* In4AlAsBi4 [R3m], lattice parameters set to In4AlAsSb4 values: DFT-r2SCAN mean distance to the closest neighbouring atom 2.726 angstrom, mean distance d_avg of the 4 nearest atoms from the Bi site 2.797 angstrom
* SrLa [P-3m1]: DFT-PBEsol (remark: without LO-TO splitting) ω_max(Γ) 113 cm-1
* Sc2AlF9 [P-3m1]: r²SCAN+D3(BJ)-ATM εs 6.4
* Li2Sc2STe3 [C2]: DFT-PBEsol εs 8.7
* Mg5CdPt4Au2 [I4/mmm]: DFT-r2SCAN mass per unit volume 11.88 g cm⁻³, mean distance to the closest neighbouring atom 2.749 angstrom, lattice parameter along the a axis 4.292 angstrom, c lattice constant 21.36 angstrom, Mg–neighbour distance averaged over the 12 closest atoms 2.868 angstrom, Cd–neighbour distance averaged over the 12 closest atoms 2.886 angstrom
* Sr5Mg [P-62m], on the lattice of Ca5Mg: DFT-HSE06 calculated energy band gap 0.00 eV
* Nb2Co [I4/mcm]: MS-B86bl density of states within about 0.2 eV of the Fermi energy 0.886 states/eV per atom
* LaBiRuAlO6 [R3]: MACE-MPA-0 (machine-learned potential) (remark: without LO-TO splitting) ω_max(Γ) 581 cm-1
* TaMo3Au2 [Amm2]: r²SCAN+D3(BJ)-ATM+SOC density of states within about 0.2 eV of the Fermi energy 0.647 states/eV per atom
* CaCu2SiS4 [I-42m]: GW (G₀W₀@HSE06) (remark: doubtful: the k-mesh, or the interpolation on it, may be too coarse) calculated minimum direct band gap 3.187 eV
* CaMgTl2Cl6 [R-3]: GAM (remark: without LO-TO splitting) ω_max(Γ) 261 cm-1
* Na2AgAsTe4 [I-4]: r²SCAN+D3(BJ) (remark: doubtful) harmonic average of the effective mass of holes over crystal directions 1.057 m_e
* HfZrSe2Te2 [Cm], +3% biaxial strain in the (100) plane: optB88-vdW calculated energy band gap 0.18 eV
* Ti2WMoS2Se6 [Pmm2], biaxially strained by +1% in the (010) plane: PBEsol+DMFT max. long-lived d moment (PM state) 0.247 μB, maximum instantaneous local moment of a d shell 1.771 μB, QP mass enhancement 1.095
* 2H-WSe2 [P63/mmc], biaxially strained by +3% in the (0001) plane: GW (G₀W₀@HSE06) calculated energy band gap 1.21 eV; vs experiment: unstrained WSe2 (2H, P63/mmc): band gap = 1.3 eV (time-resolved ARPES)
* BaSn2Te3 [P-3m1]: MS-B86bl calculated minimum direct band gap 0.791 eV
* SrErIr4 [F-43m]: PET-OMat-S (machine-learned potential) heat of formation -0.52 eV atom⁻¹
* Ga4PAsSb2 [Amm2]: HSE03 me* 0.06 m_e
* Pt7Ni2 [P-31m], pressurized to 5 GPa: r²SCAN+rVV10 net magnetic moment μ 0.44 μ_B/atom
* CaCe2ZrO6 [R-3]: DFT-HSE06 (remark: doubtful: it includes the strain energy of another functional's geometry) heat of formation -3.63 eV atom⁻¹
* NaAlSTe [I212121]: DFT-PBEsol calculated energy band gap 2.58 eV
* MnFe2 [Cmcm]: PET-OMat-S (machine-learned potential) heat of formation 0.01 eV atom⁻¹
* GaAlSeS [P3m1], -3% (0001) biaxial strain, out-of-plane dimension fixed: evGW0@r²SCAN calculated minimum direct band gap 3.556 eV
* CsAgMgTe2 [I-4m2], uniaxial strain ∥ [100]: +1.5%: PBEsol+D3 atomic volume 31.7 Å3/atom